Simulation summary

When NbZrN (P4/nmm, #129) is calculated with r²SCAN, the volume is 14.5 Å³ per atom.
We ran SevenNet-0 (machine-learned potential) on Pb3SnPd8Y2Mg2 (Cm, #8) and found that its volume is 19.4 Å³ per atom.
When Ca4GeTe5 (I4, #79) is calculated with GGA-PBEsol, the volume is 30.4 Å³ per atom.
We ran r²SCAN on OsCsNO3 (Pnma, #62) and found that its volume is 20.6 Å³ per atom. Measurements on it find a volume of 20.53 Å³/atom (diffraction).
We ran r²SCAN on Ni3Y2 (Cmce, #64) and found that its volume is 17.3 Å³ per atom.
When orthorhombic copper cadmium germanium selenide is calculated with HSE, the volume is 23.4 Å³ per atom.
We ran PET-OMAD-S (machine-learned potential) on Hg3Y (P6_3/mmc, #194) and found that its volume is 22.4 Å³ per atom. When Hg3Y (P63/mmc) is measured, the volume is 22.56 Å³/atom (diffraction).
We ran HSE on Sr4Si3GeF4 (Pm, #6) and found that its volume is 20.4 Å³ per atom.
When AlPSiS (P3m1) is calculated with rVV10, the volume is 21.7 Å³ per atom.
When roterbärite (BiPdCuSe3) is calculated with PET-OMat-S+D3(BJ) (machine-learned potential) (remark: doubtful: it relaxed to a cell whose proportions differ from the given one's by over 8%), the volume is 22.0 Å³ per atom. Measurements on it find a volume of 22.66 Å³/atom (diffraction).
We ran HSE on TaMoRuCo5 (Amm2) and found that its volume is 11.8 Å³ per atom.
We ran HSE on Hg2ZnSe3 (Cm, #8) and found that its volume is 27.1 Å³ per atom.
When Ti3Mo3Al2 (R32) is calculated with EAM (force field), the volume is 17.2 Å³ per atom.
When Zn3Pd (I4/mmm, #139) is calculated with GGA-PBEsol, the volume is 13.7 Å³ per atom.
When InAlW2O8 (Cm, #8) is calculated with PET-OMat-S (machine-learned potential) (remark: doubtful), the volume is 11.6 Å³ per atom.
We ran GGA-PBEsol on strontium digermanide (SrGe2) (R-3m, #166) and found that its volume is 25.4 Å³ per atom. In the lab, SrGe2 (P-3m1) shows a volume of 25.11 Å³/atom (diffraction).
When Hg2Cd8Te3SSe6 (Pm, #6) is calculated with PET-OMAD-S+D3(BJ) (machine-learned potential), the volume is 28.6 Å³ per atom.
We ran GGA-PBEsol on RhLiNa2H6 (Fm-3m, #225) and found that its volume is 9.3 Å³ per atom.
When CsF2 (I4/mmm, #139) is calculated with PET-MAD-S 1.6 (machine-learned potential), the volume is 22.2 Å³ per atom.
We ran MACE-MPA-0 (machine-learned potential) on MoRuNiSi3 (R3m) and found that its volume is 15.0 Å³ per atom.
When MoW2Ta3 (P4/mmm, #123) is calculated with GGA-PBEsol, the volume is 16.4 Å³ per atom.
We ran r²SCAN on Pt3Pd5Ru (Imm2, #44) (remark: doubtful: the cells may be in different spin or electronic states, so their differences needn't come from the stated change) and found that its volume is 14.9 Å³ per atom.
When SbSeCl (P3m1, #156) is calculated with r2SCAN+D3(BJ), the volume is 28.1 Å³ per atom.
When InAgTi (P6_3/mmc, #194) is calculated with GGA-PBEsol, the volume is 18.1 Å³ per atom.